crystal  space group  system  experiment  method  remark  result
A15 Mo₃Si  -  -  -  LDA  doubtful  electronic density of states near the Fermi level (within about 0.2 eV) 0.486 states/eV per atom
Co  Fm-3m  -  volume 11.13 Å³/atom (diffraction)  PBE  -  cell volume per atom 11.0 Å^3/atom
Hf2TiMoSi4  Pmmm  at 3 GPa  -  SCAN  doubtful  electronic density of states near the Fermi level (within about 0.2 eV) 0.501 states/eV per atom
trigonal GaBNP  No. 156  at a pressure of 2 GPa  -  rev-vdW-DF2  -  cell volume per atom 12.8 Å^3/atom
rhombohedral V₅CN₄  No. 166  (11-20)-plane biaxial strain: +1%  -  PET-OMAD-S (machine-learned potential)  -  strain energy E_s 2.738 meV per atom; mean in-plane stress σ_∥ (positive = tensile) 5.076 GPa
rhombohedral CdInAlO₄  No. 160  +1.5% equibiaxial strain in (0001), other strain components zero  -  PBEsol  doubtful  average electronic part of the relative permittivity 4.734; orientationally averaged refractive index in the long-wavelength limit 2.176
hexagonal Ge₃Si₃N₈  No. 174  -  -  PET-MAD-S 1.6+D3(BJ) (machine-learned potential)  -  cell volume per atom 11.2 Å^3/atom
rhombohedral LaYAlGaO₆  No. 146  +3% equibiaxial strain in (0001), other strain components zero  -  PBE0@PBE  -  calculated energy band gap 6.02 eV
tetragonal SrFeCO₂  No. 123  +0.75% [001] uniaxial strain  -  PBEsol  -  calculated energy band gap 0.00 eV
rhombohedral In₃GaP₄  No. 160  (0001)-plane biaxial strain: -2.4%  In0.75Ga0.25P (P63mc): band gap 1.6 eV (nanostructure, 10 K, photoluminescence assigned to band-to-band emission)  PBEsol  -  calculated energy band gap 0.57 eV
tetragonal Ba₂FeNbO₆  No. 123  (001)-plane biaxial strain: -2%  -  PET-OMat-S (machine-learned potential)  -  cell volume per atom 13.7 Å^3/atom
trigonal InGaSe₂  No. 164  -  -  PBE+D3(BJ)  -  elastic constant C13 10.94 GPa; elastic constant C33 36.17 GPa; elastic constant C44 8.93 GPa; ν_VRH 0.261
monoclinic MgZnCl₄  No. 12  +1.6% equibiaxial strain in (100), other strain components zero  -  r2SCAN+D4  -  average electron effective mass 0.50 m₀
tetragonal Cs₂PbSnBr₆  No. 123  -  -  PBE0  -  calculated direct band gap 2.463 eV
tetragonal SbNiO₃  No. 99  with the lattice vectors of SbMnO₃  -  LDA  -  magnetic moment 0.00 μ_B/atom
cubic perovskite LaFeO₃  -  -  LaFeO3 (Pnma): volume 12.11 Å³/atom (diffraction)  MACE-MPA-0 (machine-learned potential)  -  cell volume per atom 12.3 Å^3/atom
tetragonal PbTiO3  P4mm  +2.4% uniaxial strain along [110]  unstrained PbTiO3 (tetragonal, P4mm): a = 3.904, c = 4.151 Å  PBEsol  doubtful  length of lattice vector c 4.070 Å; strain averaged over the two transverse directions -1.353 %
ZrSiC2  P63mc  -2% biaxial strain in the (10-10) plane  -  PBEsol  -  length of lattice vector c 10.61 Å; crystallographic density D_x 4.614 g/cc; mean nearest-neighbour distance 1.931 Å; minimum first-shell distance around Si 1.838 Å; longest Si–neighbour distance in the first coordination sphere 2.025 Å; strain component in the direction normal to (10-10) 1.708 %
hexagonal CaCuP  No. 194  (0001)-plane biaxial strain: +1.5%  -  PET-MAD-S 1.6 (machine-learned potential)  -  strain energy E_s 5.090 meV per atom; mean in-plane stress σ_∥ (positive = tensile) 2.913 GPa
orthorhombic HgGa₂S₄  No. 40  -  -  PW91  doubtful: it includes the strain energy of another functional's geometry  formation energy from the elements -0.51 eV/atom
cubic MgCNi₃  No. 221  -  -  revPBE  -  electronic density of states near the Fermi level (within about 0.2 eV) 0.887 states/eV per atom
trigonal Nb₂SnO₆  No. 164  at a pressure of 6 GPa  -  r2SCAN  -  hole effective mass (harmonic mean over directions) 1.428 m₀
orthorhombic Ga₃AlSb₂As₂  No. 25  (100)-plane biaxial strain: +2%  -  PBEsol  -  cell volume per atom 26.5 Å^3/atom
trigonal CdZnS₂  No. 156  -  -  PBEsol  -  Voigt–Reuss–Hill shear modulus 23.17 GPa; Young's modulus E in the Hill approximation 62.39 GPa; elastic constant C11 95.31 GPa; elastic constant C12 51.69 GPa; elastic constant C13 47.41 GPa
MgSiNSb  P3m1  -  -  RPBE  -  lowest zone-centre optic mode frequency (negative when imaginary) 116.7 1/cm
TiSSe  -  sheet, +1.2% in-plane uniaxial strain perpendicular to the shortest lattice vector  -  LDA+SOC  doubtful  electronic density of states near the Fermi level (within about 0.2 eV) 0.212 states/eV per atom
perovskite KZnF3  Pm-3m  +2% uniaxial strain along [001]  -  PBEsol  -  calculated energy band gap 3.53 eV
trigonal GaAl₂Bi₃  No. 156  -  -  PBEsol  -  incompressibility 43 GPa
tetragonal Ca₂TiGeN₄  No. 82  (001)-plane biaxial strain: -2%  -  PBEsol  doubtful  hole effective mass (harmonic mean over directions) 2.303 m₀
HfW  Pm-3m  +2.4% biaxial strain in the (110) plane  -  LDA (VWN)  -  electronic density of states near the Fermi level (within about 0.2 eV) 1.595 states/eV per atom; average band velocity magnitude at E_F 4.909 10⁵ m/s
cubic perovskite CaSnO₃  No. 221  -  CaSnO3 (Pnma): band gap 4.4 eV (powder, diffuse reflectance)  GLLB-SC  -  calculated energy band gap 4.11 eV
Zr3O  P6322  +1.5% biaxial strain in the (10-10) plane  Zr3O (P6322): a = 5.617, c = 5.185 Å (powder, doped, neutron diffraction)  PBEsol  -  length of lattice vector c 5.236 Å; crystallographic density D_x 6.792 g/cc; mean nearest-neighbour distance 2.251 Å; minimum first-shell distance around Zr 2.250 Å; longest Zr–neighbour distance in the first coordination sphere 2.284 Å; strain component in the direction normal to (10-10) -1.397 %